DFT results

1. K2LiCrF6 [Fm-3m], Ba-on-K substitution, 1 in every 8 substituted: r2SCAN calculated widest gap near the Fermi level 3.041 eV, calculated gap between filled and empty levels 0.000 eV
2. hexagonal WO3 [P6/mmm], Si-on-O substitution (site 1 of 2), x_Si = 3.7%: HSE06 (remark: doubtful: the cell isn't fully relaxed) calculated widest gap near the Fermi level 2.128 eV, calculated gap between filled and empty levels 0.000 eV [experimental value: WO3 (hexagonal, P6/mmm): optical gap = 3.17 eV (nanostructure, hydrothermal nanosheet film grown with 20% ethanol, UV-Vis Tauc plot)]
3. FrKAg2Te2 [P-3m1], S substituting for Te, 1 in 8: BEEF-vdW calculated widest gap near the Fermi level 0.404 eV, calculated gap between filled and empty levels 0.404 eV
4. Cd3HgS4 [P-4m2], P-on-S substitution (next to 4 Cd), 1 in every 16 substituted: r2SCAN+D3(BJ) calculated widest gap near the Fermi level 0.894 eV, calculated gap between filled and empty levels 0.000 eV
5. LuPb2SbO6 [C2/m]: HSE06 calculated widest gap near the Fermi level 3.444 eV, calculated gap between filled and empty levels 3.444 eV
6. Hf2ZrTi2S10 [P3m1]: HSE06 calculated widest gap near the Fermi level 1.086 eV, calculated gap between filled and empty levels 1.086 eV
7. TlCuMnSe2 [I-4m2], neutral vacancy on the Se sublattice, cell size N_atoms = 25: r2SCAN (remark: not the ground state) calculated widest gap near the Fermi level 0.323 eV, calculated gap between filled and empty levels 0.323 eV
8. Mg2CdZn5O8 [R3m]: HSE06 calculated widest gap near the Fermi level 1.813 eV, calculated gap between filled and empty levels 1.813 eV
9. MgCdZn2O4 [P2/m], neutral Cd-on-Mg antisite defect, cell size N_atoms = 32: HSE06 calculated widest gap near the Fermi level 2.116 eV, calculated gap between filled and empty levels 2.116 eV
10. CdZn3O4 [Pmn2_1], Se-on-O substitution (site 1 of 3), 1 in every 16 substituted: DD-r2SCANH calculated widest gap near the Fermi level 2.415 eV, calculated gap between filled and empty levels 2.415 eV [experimental value: CdZn3O4 (alloy, P63mc): band gap = 2.46 eV (film, near-band-edge luminescence)]
11. K3CuC4N4 [R3c], neutral C vacancy (3-fold site), 48-atom cell: HSE06 (remark: doubtful) calculated widest gap near the Fermi level 3.092 eV
12. CaAl2S2Se2 [Cccm], neutral vacancy on the Al sublattice, cell size N_atoms = 56: HSE06 calculated widest gap near the Fermi level 1.524 eV, calculated gap between filled and empty levels 1.029 eV, net spin moment of the cell 1 μB, largest spin moment on one atom 0.483 μB
13. Ca2Ga2O5 [Ima2], Co-on-Ga substitution (4-fold site), x_Co = 12.5%: PBEsol+U calculated widest gap near the Fermi level 1.590 eV, calculated gap between filled and empty levels 1.590 eV
14. GeSe2 [I-42d], C-on-Ge substitution, 1 in every 10 substituted: HSE06 calculated widest gap near the Fermi level 2.565 eV, calculated gap between filled and empty levels 2.565 eV [experimental value: undoped GeSe2 (amorphous): optical gap = 2.2 eV (optical absorption)]
15. stannite-type Cu2ZnGeSe4: HSEsol (remark: doubtful) calculated widest gap near the Fermi level 0.750 eV [experimental value: Cu2ZnGeSe4 (phase not stated): band gap = 1.63 eV (direct)]
16. half-Heusler LiAlSi: r2SCAN+rVV10 calculated widest gap near the Fermi level 0.273 eV, calculated gap between filled and empty levels 0.273 eV